Computed values

Q: What does GGA-PBE give for OII-hafnia (at 3 GPa)?
A: The calculated Eg (direct) is 3.381 eV.
As measured, HfO2 (monoclinic, P21/c) at ambient pressure has a smallest direct gap of 5.61 eV (powder, 300 K, diffuse reflectance).